DFT results

- SiPBr in #46, +2% uniaxial strain along [001]: PBE+D3(BJ) lattice parameter along the a axis 5.756 Å, b-axis lattice constant 4.819 Å, cell length c 11.44 Å, volumetric mass density 2.910 g/cm3, average nearest-neighbor distance 2.266 Å, shortest P–neighbor distance in the first coordination shell 2.155 Å
- CoNiSi4 in R-3m: r2SCAN lattice parameter along the a axis 3.766 Å, cell length c 37.06 Å, volumetric mass density 5.032 g/cm3, average nearest-neighbor distance 2.279 Å
- rutile-type magnesium fluoride: PBE lattice parameter along the a axis 4.684 Å, cell length c 3.084 Å, volumetric mass density 3.057 g/cm3, average nearest-neighbor distance 2.010 Å, shortest Mg–neighbor distance in the first coordination shell 2.010 Å, maximum first-shell bond length around magnesium 2.019 Å; vs lab value: a = 4.621 Å (tetragonal), density 3.177 g/cm³ (sellaite, rutile type, 291 K, X-ray diffraction)
- ordered Mg0.5Zn0.5Se in #166, at 1.5 GPa: PBE lattice parameter along the a axis 3.822 Å, cell length c 18.70 Å, volumetric mass density 5.213 g/cm3, average nearest-neighbor distance 2.688 Å, shortest Mg–neighbor distance in the first coordination shell 2.730 Å, maximum first-shell bond length around magnesium 2.730 Å
- MgPb2SSe2 in #164: PBE lattice parameter along the a axis 4.171 Å, cell length c 10.35 Å, volumetric mass density 6.698 g/cm3, average nearest-neighbor distance 2.899 Å
- trigonal selenium in #154, +1.5% uniaxial strain along [11-20]: PBE+D3(BJ) lattice parameter along the a axis 4.063 Å, cell length c 5.121 Å, volumetric mass density 5.325 g/cm3, average nearest-neighbor distance 2.441 Å, shortest Se–neighbor distance in the first coordination shell 2.441 Å, maximum first-shell bond length around selenium 2.444 Å; vs lab value: unstrained Se (gray hexagonal, P3121): a = 4.366, c = 4.954 Å; unstrained Se (α, blue, hexagonal, P3121): density 4.79 g/cm³ (293 K)
- SnWS2Te2 in #156: rev-vdW-DF2 lattice parameter along the a axis 3.246 Å, cell length c 15.51 Å, volumetric mass density 7.299 g/cm3, average nearest-neighbor distance 2.841 Å
- MnCo in Pm-3m, +1.5% biaxial strain in the (111) plane: PBEsol lattice parameter along the a axis 2.829 Å, volumetric mass density 8.352 g/cm3, average nearest-neighbor distance 2.412 Å, shortest Mn–neighbor distance in the first coordination shell 2.412 Å, maximum first-shell bond length around manganese 2.463 Å, strain perpendicular to the (111) plane -0.850 %
- TiTa2NbC4 in C2/m: r2SCAN lattice parameter along the a axis 10.41 Å, b-axis lattice constant 3.143 Å, cell length c 5.440 Å, volumetric mass density 10.44 g/cm3, average nearest-neighbor distance 2.202 Å, lattice angle β of the conventional cell 100.1 deg
- Rb2InGaSe4 in #121: PBEsol lattice parameter along the a axis 8.217 Å, cell length c 6.779 Å, volumetric mass density 4.872 g/cm3, average nearest-neighbor distance 2.707 Å
- Bi2In2As3Br3, free-standing 2D crystal: rVV10 lattice parameter along the a axis 4.178 Å, b-axis lattice constant 7.006 Å, average nearest-neighbor distance 2.765 Å, height difference Δz between the highest and lowest atoms 7.617 Å
- SiC (silicon carbide) in #194: PBE+D3(BJ) lattice parameter along the a axis 3.086 Å, cell length c 7.690 Å, volumetric mass density 2.100 g/cm3, average nearest-neighbor distance 1.782 Å; vs lab value: SiC (phase not stated): density 3.21 g/cm³ (300 K)
- NiPS4, free-standing 2D crystal: LDA lattice parameter along the a axis 6.983 Å, b-axis lattice constant 10.48 Å, average nearest-neighbor distance 2.072 Å, height difference Δz between the highest and lowest atoms 3.350 Å
- Mn3NiSi2 in Pmc21: PBE lattice parameter along the a axis 3.768 Å, b-axis lattice constant 7.367 Å, cell length c 4.991 Å
- AlB2-type chromium diboride, at 16 GPa: PBE lattice parameter along the a axis 2.915 Å, cell length c 2.940 Å, volumetric mass density 5.648 g/cm3, average nearest-neighbor distance 1.867 Å, shortest Cr–neighbor distance in the first coordination shell 2.235 Å, maximum first-shell bond length around chromium 2.235 Å; vs lab value: CrB2 (AlB2 type, P6/mmm) at ambient pressure: density 5.16 g/cm³ (X-ray); CrB2 (hexagonal, P6/mmm) at ambient pressure: a = 2.969 Å
- K2AgSbBr6 in #225: r2SCAN lattice parameter along the a axis 11.13 Å, volumetric mass density 3.795 g/cm3, average nearest-neighbor distance 3.011 Å, shortest Ag–neighbor distance in the first coordination shell 2.779 Å, maximum first-shell bond length around silver 2.779 Å
- 1T-platinum diselenide, -3% biaxial strain in the (0001) plane: PBE+D3(BJ) lattice parameter along the a axis 3.659 Å, cell length c 5.029 Å, volumetric mass density 10.06 g/cm3, average nearest-neighbor distance 2.505 Å, shortest Pt–neighbor distance in the first coordination shell 2.505 Å, maximum first-shell bond length around platinum 2.505 Å; vs lab value: unstrained PtSe2 (CdI2 type, P-3m1): a = 3.732, c = 5.072 Å; unstrained PtSe2 (P-3m1): density 9.53 g/cm³
- TaNb5C6 in #174: r2SCAN lattice parameter along the a axis 5.310 Å, cell length c 6.003 Å, volumetric mass density 8.129 g/cm3, average nearest-neighbor distance 2.166 Å, shortest Nb–neighbor distance in the first coordination shell 2.146 Å, maximum first-shell bond length around niobium 2.218 Å
- cubic BaSnO3 in Pm-3m: r2SCAN lattice parameter along the a axis 4.135 Å, volumetric mass density 7.139 g/cm3, average nearest-neighbor distance 2.239 Å, shortest O–neighbor distance in the first coordination shell 2.068 Å, maximum first-shell bond length around oxygen 2.068 Å; vs lab value: a = 4.116 Å (cubic), density 7.24 g/cm³
- Na3GdI6 in C2: PBE+U lattice parameter along the a axis 8.019 Å, b-axis lattice constant 13.67 Å, cell length c 8.049 Å, lattice angle β of the conventional cell 109.6 deg
- MgCu2-type ScAl2: PBEsol lattice parameter along the a axis 7.530 Å, volumetric mass density 3.078 g/cm3, average nearest-neighbor distance 2.815 Å, shortest Al–neighbor distance in the first coordination shell 2.662 Å, maximum first-shell bond length around aluminum 2.662 Å; vs lab value: a = 7.58 Å (powder XRD), density 3.017 g/cm³ (X-ray density)
- MoVS3Se in #156, +0.75% uniaxial strain along [1-100]: PBE+D3(BJ) lattice parameter along the a axis 3.193 Å, cell length c 12.04 Å, volumetric mass density 5.054 g/cm3, average nearest-neighbor distance 2.392 Å, shortest Se–neighbor distance in the first coordination shell 2.482 Å, maximum first-shell bond length around selenium 2.487 Å
- ordered Al0.25Ga0.75Sb in #215, +1.2% uniaxial strain along [111]: PBE lattice parameter along the a axis 6.236 Å, volumetric mass density 4.952 g/cm3, average nearest-neighbor distance 2.697 Å, shortest Sb–neighbor distance in the first coordination shell 2.696 Å, maximum first-shell bond length around antimony 2.713 Å, average lateral strain -0.176 %
- KScHf2O6 in #38, at 10 GPa: r2SCAN lattice parameter along the a axis 8.027 Å, b-axis lattice constant 5.564 Å, cell length c 5.756 Å, volumetric mass density 6.937 g/cm3, average nearest-neighbor distance 2.063 Å, shortest Sc–neighbor distance in the first coordination shell 1.985 Å
- ZrWTe8 in #89, +2.4% biaxial strain in the (001) plane: PBEsol lattice parameter along the a axis 6.617 Å, cell length c 6.802 Å, volumetric mass density 7.225 g/cm3, average nearest-neighbor distance 2.844 Å, shortest W–neighbor distance in the first coordination shell 2.833 Å, maximum first-shell bond length around tungsten 2.833 Å
- ordered In0.75Al0.25N in #7: r2SCAN lattice parameter along the a axis 5.553 Å, b-axis lattice constant 6.890 Å, cell length c 5.915 Å, volumetric mass density 6.272 g/cm3, average nearest-neighbor distance 2.018 Å, lattice angle β of the conventional cell 90.09 deg
- ZnSiO3 (zinc metasilicate) in #12, at 6 GPa: PBE lattice parameter along the a axis 13.30 Å, b-axis lattice constant 2.815 Å, cell length c 5.356 Å, volumetric mass density 4.881 g/cm3, average nearest-neighbor distance 1.777 Å, Zn-site bond length averaged over the 6 nearest neighbours 2.254 Å; vs lab value: ZnSiO3 (ilmenite, R-3) at ambient pressure: density 5.253 g/cm³ (X-ray density, powder X-ray diffraction)
- La3TiAl2O9 in #123, -1% uniaxial strain along [110]: PBE lattice parameter along the a axis 3.850 Å, cell length c 11.63 Å, volumetric mass density 6.379 g/cm3, average nearest-neighbor distance 2.068 Å, shortest La–neighbor distance in the first coordination shell 2.702 Å, maximum first-shell bond length around lanthanum 2.789 Å
- HfTi2N2O in #107, -1.5% biaxial strain in the (001) plane: LDA lattice parameter along the a axis 3.002 Å, cell length c 12.98 Å, volumetric mass density 9.035 g/cm3, average nearest-neighbor distance 2.074 Å, shortest O–neighbor distance in the first coordination shell 2.130 Å, maximum first-shell bond length around oxygen 2.244 Å
- Fe6PtNi in #123: PBEsol lattice parameter along the a axis 3.907 Å, cell length c 6.185 Å, volumetric mass density 10.36 g/cm3, average nearest-neighbor distance 2.468 Å, shortest Ni–neighbor distance in the first coordination shell 2.443 Å, maximum first-shell bond length around nickel 2.443 Å
- Fe3Co2Ni3 in #115: PBEsol lattice parameter along the a axis 3.467 Å, cell length c 7.173 Å, volumetric mass density 8.886 g/cm3, average nearest-neighbor distance 2.452 Å
- Cr3Mn3Ni16Si7 in P1: PBE lattice parameter along the a axis 7.828 Å, b-axis lattice constant 7.829 Å, cell length c 7.830 Å